1. Ba2Cu3Au [Fmmm]: r²SCAN shear elastic modulus 21.0 GPa, Young's modulus E 54.8 GPa, Poisson's ratio 0.30, ρ_calc 7.17 g/cc, K 46.1 GPa, universal elastic anisotropy index 0.09
2. Mn4CoZnN2 [P-6m2]: r²SCAN shear elastic modulus 89.1 GPa, Young's modulus E 216 GPa, Poisson's ratio 0.21, ρ_calc 6.84 g/cc, K 125 GPa, universal elastic anisotropy index 0.02
3. SrMgF4 [Cmcm]: r²SCAN shear elastic modulus 34.2 GPa, Young's modulus E 85.9 GPa, Poisson's ratio 0.26, ρ_calc 3.85 g/cc, K 53.2 GPa, universal elastic anisotropy index 1.5; vs observed: density 3.9 g/cm³ (X-ray density, X-ray powder diffraction)
4. LiMnCrO4 [Imma]: r2SCAN+U shear elastic modulus 77.8 GPa, Young's modulus E 197 GPa, Poisson's ratio 0.27, ρ_calc 4.30 g/cc, K 141 GPa, universal elastic anisotropy index 0.32
5. Bi2Sn4Se7 [C2/m]: r2SCAN+rVV10 shear elastic modulus 19.9 GPa, Young's modulus E 50.7 GPa, Poisson's ratio 0.28, ρ_calc 6.49 g/cc, K 36.4 GPa, universal elastic anisotropy index 5.1; vs observed: Bi2Sn4Se7 (cubic, Fm-3m): density 6.581 g/cm³ (calculated from X-ray cell)
6. Rb2TiSe2S [P-1]: r2SCAN+rVV10 shear elastic modulus 7.8 GPa, Young's modulus E 20.4 GPa, Poisson's ratio 0.31, ρ_calc 3.41 g/cc, K 17.7 GPa, universal elastic anisotropy index 2.5
7. half-Heusler MgAgSb: r²SCAN shear elastic modulus 19.1 GPa, Young's modulus E 51.2 GPa, Poisson's ratio 0.34, ρ_calc 5.71 g/cc, K 54.5 GPa, universal elastic anisotropy index 0.47; vs observed: MgAgSb (I-4c2): Young's modulus 55 GPa (polycrystal, nanostructure, indentation)
8. KPr(SO4)2 [P-1]: r²SCAN shear elastic modulus 27.0 GPa, Young's modulus E 68.7 GPa, Poisson's ratio 0.27, ρ_calc 3.86 g/cc, K 48.7 GPa, universal elastic anisotropy index 1.0; vs observed: density 3.81 g/cm³ (pycnometry)
9. La4SiSbTe2 [P2/m]: r2SCAN+rVV10 shear elastic modulus 33.2 GPa, Young's modulus E 83.8 GPa, Poisson's ratio 0.26, ρ_calc 5.98 g/cc, K 58.7 GPa, universal elastic anisotropy index 1.6
10. ScNiAu2 [I-4m2]: r²SCAN shear elastic modulus 56.3 GPa, Young's modulus E 150 GPa, Poisson's ratio 0.33, ρ_calc 12.9 g/cc, K 150 GPa, universal elastic anisotropy index 0.94
11. Sc8C5 [C2/m]: r²SCAN shear elastic modulus 48.4 GPa, Young's modulus E 125 GPa, Poisson's ratio 0.29, ρ_calc 3.29 g/cc, K 100 GPa, universal elastic anisotropy index 1.6
12. Mn2CoPtN [P4/mmm]: r²SCAN shear elastic modulus 86.7 GPa, Young's modulus E 222 GPa, Poisson's ratio 0.28, ρ_calc 10.5 g/cc, K 165 GPa, universal elastic anisotropy index 0.16
13. CaFe4Al8 [I4/mmm]: r²SCAN shear elastic modulus 81.0 GPa, Young's modulus E 193 GPa, Poisson's ratio 0.19, ρ_calc 4.13 g/cc, K 103 GPa, universal elastic anisotropy index 0.38
14. UOCl2 [Pbam]: r2SCAN+U shear elastic modulus 17.2 GPa, Young's modulus E 44.0 GPa, Poisson's ratio 0.28, ρ_calc 5.85 g/cc, K 30.3 GPa, universal elastic anisotropy index 1.4
15. ScRe2O6 [P21/c]: r²SCAN shear elastic modulus 121 GPa, Young's modulus E 312 GPa, Poisson's ratio 0.29, ρ_calc 8.51 g/cc, K 249 GPa, universal elastic anisotropy index 2.0
16. TiSi2O6 [C2/c]: r²SCAN shear elastic modulus 71.5 GPa, Young's modulus E 178 GPa, Poisson's ratio 0.24, ρ_calc 3.17 g/cc, K 114 GPa, universal elastic anisotropy index 0.17